First-principles data

When graphite (carbon) in P6₃/mmc, no. 194 is calculated with rev-vdW-DF2, the lattice constant a is 2.465 Å, the lattice constant c is 6.603 Å, the density is 2.296 g/cm³, the mean distance to the nearest neighbour is 1.423 Å and the shortest distance from C to another atom is 1.423 Å. When it is measured, a = 2.464, c = 6.711 Å (hexagonal graphite, neutron diffraction) and the density is 2.267 g/cm³ (graphite, 288 K, X-ray density).

We ran DFT (PBEsol) on SnSi₄C₅ in Cm, no. 8 (uniaxial [010] strain of +0.5%) and found that its lattice constant a is 10.52 Å, its lattice constant b is 3.182 Å, its lattice constant c is 7.778 Å, its density is 4.269 g/cm³, its mean distance to the nearest neighbour is 1.905 Å and its shortest distance from C to its first shell of neighbours is 1.856 Å.

We ran PBE+D3(BJ) on WNb₃S₈ in P-6m2, no. 187 (+1% (0001) biaxial strain) and found that its lattice constant a is 3.295 Å, its lattice constant c is 23.84 Å, its density is 5.327 g/cm³, its mean distance to the nearest neighbour is 2.457 Å, its shortest distance from S to its first shell of neighbours is 2.437 Å and its longest distance from S to its first shell of neighbours is 2.467 Å.

When zirconium tetrachloride in P2/c, no. 13 (uniaxial [010] strain of -3%) is calculated with PBE+D3(BJ), the lattice constant a is 6.402 Å, the lattice constant b is 7.185 Å, the lattice constant c is 6.257 Å, the density is 2.855 g/cm³, the mean distance to the nearest neighbour is 2.397 Å and the shortest distance from Zr to its first shell of neighbours is 2.325 Å. Experimentally, ZrCl4 (P2/c) has a = 6.361, b = 7.407, c = 6.256 Å (X-ray diffraction, on the paper's own axes). Experimentally, unstrained ZrCl4 (monoclinic, P2/c) has a density of 2.803 g/cm³ (288 K).